VN (vanadium nitride) (P6_3/mmc, no. 194) (biaxial ε∥ = -2%, (0001) plane) was studied in DFT-r2SCAN, where its lowest optical-branch frequency at the BZ center (negative for an imaginary mode) equals 296.4 1/cm.
Within SevenNet-0 (machine-learned potential), CuAgCo2 (R3m, no. 160) is found to have a lowest optical-branch frequency at the BZ center (negative for an imaginary mode) of 49.24 1/cm.
NbLa3O7 (Cmcm, no. 63) was studied in DFT-r2SCAN, where its mean atomic volume equals 14.9 Å^3/atom. Measurements on it find a volume of 15.01 Å³/atom (diffraction).
Mg3Zn3S5Se (P3m1) was studied in PET-MAD-S 1.6 (machine-learned potential), where its GH equals 25.32 GPa, its E_Hill equals 67.03 GPa, its elastic modulus C11 equals 100.2 GPa, its elastic modulus C12 equals 49.02 GPa, its elastic modulus C13 equals 39.30 GPa and its elastic modulus C33 equals 114.9 GPa.
Within DFT-PBEsol, CrWB8 (C2/m, no. 12) (biaxial ε∥ = +2.4%, (010) plane) is found to have a lattice constant a of 7.619 Å, a lattice parameter b of 2.874 Å, a cell parameter along the c axis of 7.584 Å, a ρ_calc of 6.517 g/cc, a mean distance to the closest neighbouring atom of 1.874 Å and a distance from boron to the closest atom in its first coordination shell of 1.779 Å.
SnSi4C5 (I-4m2) (+5.4% shear strain between [100] and [001]) was studied in PBE+D3(BJ) (remark: doubtful), where its hole effective mass (harmonic mean over directions) equals 0.704 m_e.
Within rev-vdW-DF2, TiHfSe2Te2 (P3m1, no. 156) (biaxial ε∥ = -0.5%, (0001) plane) is found to have a strain energy per atom of 0.426 meV per atom and an average in-plane stress (tensile positive) of -0.509 GPa.
Within SevenNet-0 (machine-learned potential), a 2D sheet of MoTe4Br is found to have a lowest optical-branch frequency at the BZ center (negative for an imaginary mode) of 22.44 1/cm.
SiGe (P-3m1, no. 164) was studied in DFT-r2SCAN, where its calculated smallest direct gap equals 0.419 eV.
Zr2SrBaO6 (P4/mmm, no. 123) (strained +4.5% in shear between [100] and [001]) was studied in DFT (LDA) (remark: doubtful), where its hole effective mass (harmonic mean over directions) equals 1.232 m_e.
Ti3ZrO8 (C222, no. 21) (biaxial ε∥ = +0.8%, (010) plane) was studied in DFT-PBE, where its me* equals 0.68 m_e.
Within DFT-r2SCAN, NbTaP2 (Imm2, no. 44) (biaxial ε∥ = -3%, (010) plane) is found to have a lowest optical-branch frequency at the BZ center (negative for an imaginary mode) of 171.4 1/cm.
HfTi2PbO6 (P4/mmm, no. 123) was studied in optB88-vdW, where its DOS within ~0.2 eV of EF equals 0.285 states/eV per atom.
Within optB88-vdW, BiGaTe4 (P2/m, no. 10) (remark: doubtful: it includes the strain energy of another functional's geometry) is found to have a formation energy per atom of 0.01 eV per atom.
Within MACE-MPA-0 (machine-learned potential), LiGaC (P63/mmc) is found to have a GH of 21.40 GPa, an E_Hill of 58.70 GPa, an elastic modulus C11 of 216.8 GPa, an elastic modulus C12 of 186.7 GPa, an elastic modulus C13 of 7.74 GPa and an elastic modulus C33 of 65.19 GPa.
Ni2Pd (I4/mmm, no. 139) (NSP calculation) was studied in DFT-PBEsol (remark: doubtful), where its DOS within ~0.4 eV of EF equals 2.045 states/eV per atom.